Simulation summary

| Formula | Space group | System | Theory | Result | observed |
|---|---|---|---|---|---|
| In2Ga3As2Sb3 | R3m | -1% biaxial strain in the (10-10) plane | DFT-r2SCAN | unit-cell edge length a 4.345 Å; c-axis lattice parameter 52.67 Å; volumetric mass density 5.567 g/cm³; average nearest-neighbor distance 2.588 Å; shortest Sb nearest-neighbour distance 2.627 Å; largest Sb–ligand distance in the first coordination shell 2.814 Å | - |
| trigonal TiWS₂Se₂ | P3̄m1, trigonal | at 6 GPa | r2SCAN+D3(BJ) | unit-cell edge length a 3.303 Å; c-axis lattice parameter 11.26 Å; volumetric mass density 7.087 g/cm³; average nearest-neighbor distance 2.449 Å; ⟨d⟩ from the W site to its 6 NNs 2.412 Å | - |
| tetragonal ordered LiIn₀.₅Ga₀.₅Se₂ | I4̄, tetragonal | - | DFT-r2SCAN | unit-cell edge length a 5.930 Å; c-axis lattice parameter 11.29 Å; volumetric mass density 4.301 g/cm³; average nearest-neighbor distance 2.472 Å; shortest Li nearest-neighbour distance 2.535 Å; largest Li–ligand distance in the first coordination shell 2.570 Å | - |
| Sc2GaN3 | Immm | +2.4% biaxial strain in the (001) plane | DFT-r2SCAN | unit-cell edge length a 3.201 Å; lattice constant b 4.600 Å; c-axis lattice parameter 9.183 Å; volumetric mass density 4.954 g/cm³; average nearest-neighbor distance 2.195 Å; shortest Ga nearest-neighbour distance 2.179 Å | - |
| orthorhombic Ge₂N₂O | Imm2, orthorhombic | +0.8% biaxial strain in the (001) plane | DFT-r2SCAN | unit-cell edge length a 3.095 Å; lattice constant b 9.305 Å; c-axis lattice parameter 4.844 Å; volumetric mass density 4.507 g/cm³; average nearest-neighbor distance 1.792 Å; shortest Ge nearest-neighbour distance 1.764 Å | - |
| tetragonal BaZrO₃ | I4/mcm, tetragonal | - | DFT-PBEsol | unit-cell edge length a 5.897 Å; c-axis lattice parameter 8.380 Å; volumetric mass density 6.302 g/cm³; average nearest-neighbor distance 2.239 Å; shortest Zr nearest-neighbour distance 2.095 Å; largest Zr–ligand distance in the first coordination shell 2.095 Å | BaZrO3 (Pm-3m): density 6.26 g/cm³ (pycnometry) |
| ramsdellite TiO₂ | - | - | DFT-r2SCAN | unit-cell edge length a 9.403 Å; lattice constant b 2.960 Å; c-axis lattice parameter 4.887 Å; volumetric mass density 3.901 g/cm³; average nearest-neighbor distance 1.878 Å; shortest O nearest-neighbour distance 1.868 Å | a = 9.459, b = 2.958, c = 4.902 Å (diffraction, on the paper's own axes), density 3.87 g/cm³ (TiO2-R (ramsdellite)) |
| rhombohedral Al₄C₃ | - | - | DFT-r2SCAN | unit-cell edge length a 3.337 Å; c-axis lattice parameter 24.95 Å; volumetric mass density 2.981 g/cm³; average nearest-neighbor distance 1.962 Å; shortest Al nearest-neighbour distance 1.914 Å; largest Al–ligand distance in the first coordination shell 2.161 Å | a = 3.33, c = 24.98 Å (D7_1 type), density 2.99 g/cm³ (theoretical density) |
| rhombohedral SiSTe | R3̄m, rhombohedral | - | r2SCAN+D3(BJ) | unit-cell edge length a 3.513 Å; c-axis lattice parameter 37.91 Å; volumetric mass density 4.617 g/cm³; average nearest-neighbor distance 2.472 Å; shortest Si nearest-neighbour distance 2.379 Å; largest Si–ligand distance in the first coordination shell 2.379 Å | - |
| L10 MnPd | P4/mmm | -2.25% uniaxial strain along [110] | DFT-r2SCAN | unit-cell edge length a 3.150 Å; c-axis lattice parameter 2.999 Å; volumetric mass density 9.007 g/cm³; average nearest-neighbor distance 2.666 Å; shortest Mn nearest-neighbour distance 2.666 Å; largest Mn–ligand distance in the first coordination shell 3.150 Å | unstrained MnPd (P4/mmm): a = 2.877, c = 3.585 Å (diffraction) |
| rhombohedral ordered In₀.₆Al₀.₄As₀.₆Sb₀.₄ | R3m, rhombohedral | +3% biaxial strain in the (10-10) plane | DFT-r2SCAN | unit-cell edge length a 4.298 Å; c-axis lattice parameter 54.80 Å; volumetric mass density 4.808 g/cm³; average nearest-neighbor distance 2.628 Å; shortest As nearest-neighbour distance 2.501 Å; largest As–ligand distance in the first coordination shell 2.714 Å | - |
| tetragonal ordered Cd₀.₂₅Zn₀.₇₅S | P4̄m2, tetragonal | - | DFT-r2SCAN | unit-cell edge length a 3.878 Å; c-axis lattice parameter 11.12 Å; volumetric mass density 4.338 g/cm³; average nearest-neighbor distance 2.365 Å | - |
| NiCuTe | F-43m | at 20 GPa | DFT-r2SCAN | unit-cell edge length a 5.583 Å; volumetric mass density 9.538 g/cm³; average nearest-neighbor distance 2.417 Å; shortest Te nearest-neighbour distance 2.417 Å; largest Te–ligand distance in the first coordination shell 2.417 Å; volumetric change -11.99 % | - |
| RhGaS | Pmn21 | -2% uniaxial strain along [010] | DFT-HSE06 | unit-cell edge length a 2.928 Å; lattice constant b 5.287 Å; c-axis lattice parameter 6.190 Å; volumetric mass density 7.093 g/cm³; average nearest-neighbor distance 2.315 Å; shortest S nearest-neighbour distance 2.263 Å | - |
| tetragonal La₅Ag | P4/mmm, tetragonal | - | DFT-r2SCAN | unit-cell edge length a 3.816 Å; c-axis lattice parameter 13.80 Å; volumetric mass density 6.631 g/cm³; average nearest-neighbor distance 3.482 Å; shortest Ag nearest-neighbour distance 3.288 Å; largest Ag–ligand distance in the first coordination shell 3.288 Å | - |
| monoclinic TaGaSeCl₄ | C2, monoclinic | -1% uniaxial strain along [100] | r2SCAN+rVV10 | unit-cell edge length a 10.87 Å; lattice constant b 5.679 Å; c-axis lattice parameter 6.530 Å; volumetric mass density 4.286 g/cm³; average nearest-neighbor distance 2.415 Å; shortest Cl nearest-neighbour distance 2.351 Å | - |
| Mg2LaZn4 | I4/mmm | - | DFT-r2SCAN | unit-cell edge length a 6.967 Å; c-axis lattice parameter 5.580 Å; volumetric mass density 5.505 g/cm³; average nearest-neighbor distance 2.726 Å | - |
| rhombohedral GaAlO₃ | R32, rhombohedral | - | DFT-r2SCAN | unit-cell edge length a 4.876 Å; c-axis lattice parameter 13.21 Å; volumetric mass density 5.300 g/cm³; average nearest-neighbor distance 1.891 Å | - |
| orthorhombic Ag₂S₃ | Fdd2, orthorhombic | - | DFT-r2SCAN | unit-cell edge length a 12.29 Å; lattice constant b 16.59 Å; c-axis lattice parameter 4.636 Å; volumetric mass density 4.385 g/cm³; average nearest-neighbor distance 2.237 Å | - |
| triclinic NBrCl | P1̄, triclinic | +0.8% biaxial strain in the (100) plane | HSE06+D3 | unit-cell edge length a 4.124 Å; lattice constant b 6.709 Å; c-axis lattice parameter 7.222 Å; volumetric mass density 2.377 g/cm³; average nearest-neighbor distance 1.949 Å; shortest Cl nearest-neighbour distance 2.372 Å | - |
| tetragonal Cs₂SeCl₄Br₂ | I4/mmm, tetragonal | +3% biaxial strain in the (001) plane | DFT-r2SCAN | unit-cell edge length a 7.797 Å; c-axis lattice parameter 9.971 Å; volumetric mass density 3.542 g/cm³; average nearest-neighbor distance 2.755 Å; shortest Cl nearest-neighbour distance 2.432 Å; largest Cl–ligand distance in the first coordination shell 2.432 Å | - |
| stannite Cu₂HgGeS₄ | - | -2.25% uniaxial strain along [110] | DFT-r2SCAN | unit-cell edge length a 5.445 Å; c-axis lattice parameter 10.65 Å; volumetric mass density 5.559 g/cm³; average nearest-neighbor distance 2.299 Å; shortest Cu nearest-neighbour distance 2.292 Å; largest Cu–ligand distance in the first coordination shell 2.293 Å | unstrained Cu2HgGeS4 (low-temperature tetragonal, I-42m): density 5.5339 g/cm³ (calculated from X-ray cell); unstrained Cu2HgGeS4 (I-42m): a = 5.49 Å |
| tetragonal Ge₂SiC | P4̄m2, tetragonal | at 3 GPa | DFT-r2SCAN | unit-cell edge length a 3.539 Å; c-axis lattice parameter 5.110 Å; volumetric mass density 4.810 g/cm³; average nearest-neighbor distance 2.131 Å; shortest Si nearest-neighbour distance 2.304 Å; largest Si–ligand distance in the first coordination shell 2.304 Å | - |
| monoclinic Tl₂HSBr | P2₁/m, monoclinic | -1% uniaxial strain along [100] | DFT-r2SCAN | unit-cell edge length a 6.551 Å; lattice constant b 4.676 Å; c-axis lattice parameter 9.382 Å; volumetric mass density 6.399 g/cm³; average nearest-neighbor distance 2.394 Å; shortest Tl nearest-neighbour distance 3.095 Å | - |
| monoclinic BaCu₂SiSe₂Te₂ | C2, monoclinic | - | DFT-HSE06 | unit-cell edge length a 9.528 Å; lattice constant b 8.933 Å; c-axis lattice parameter 6.536 Å; volumetric mass density 5.261 g/cm³; average nearest-neighbor distance 2.522 Å; β (conventional cell) 126.8 deg | - |
| orthorhombic KNa₂AuO₂ | Pnnm, orthorhombic | - | DFT-PBEsol | unit-cell edge length a 5.450 Å; lattice constant b 10.11 Å; c-axis lattice parameter 3.899 Å; volumetric mass density 4.854 g/cm³; average nearest-neighbor distance 2.212 Å | a = 5.472, b = 10.256, c = 4 Å (diffraction, on the paper's own axes) |
| orthorhombic KNO₂ | Imm2, orthorhombic | - | DFT-HSE06 | unit-cell edge length a 4.128 Å; lattice constant b 5.823 Å; c-axis lattice parameter 6.325 Å; volumetric mass density 1.859 g/cm³; average nearest-neighbor distance 1.643 Å | KNO2 (phase not stated): density 1.915 g/cm³ (given as specific gravity) |
| ZrV2S4Se2 | P-3m1 | -2.25% biaxial strain in the (0001) plane | rVV10 | unit-cell edge length a 3.428 Å; c-axis lattice parameter 17.83 Å; volumetric mass density 4.385 g/cm³; average nearest-neighbor distance 2.471 Å; shortest V nearest-neighbour distance 2.379 Å; largest V–ligand distance in the first coordination shell 2.557 Å | - |
| monoclinic MgSnPAs | Cc, monoclinic | - | DFT-HSE06 | unit-cell edge length a 8.479 Å; lattice constant b 8.480 Å; c-axis lattice parameter 7.199 Å; volumetric mass density 3.936 g/cm³; average nearest-neighbor distance 2.548 Å; β (conventional cell) 125.8 deg | - |
| Ga3AlAs2Sb2 | Pmm2 | +0.8% biaxial strain in the (100) plane | DFT-HSE06 | unit-cell edge length a 4.169 Å; lattice constant b 4.220 Å; c-axis lattice parameter 11.92 Å; volumetric mass density 4.985 g/cm³; average nearest-neighbor distance 2.541 Å; shortest Al nearest-neighbour distance 2.503 Å | - |
| tetragonal ordered MgS₀.₅Te₀.₅ | I4̄2d, tetragonal | - | DFT-r2SCAN | unit-cell edge length a 6.066 Å; c-axis lattice parameter 11.99 Å; volumetric mass density 3.135 g/cm³; average nearest-neighbor distance 2.549 Å | - |
| 1:2 ordered perovskite Ba₃CaTa₂O₉ | - | - | DFT-HSE06 | unit-cell edge length a 5.901 Å; c-axis lattice parameter 7.297 Å; volumetric mass density 7.230 g/cm³; average nearest-neighbor distance 2.177 Å | a = 5.903, c = 7.274 Å (powder, time-of-flight neutron diffraction) |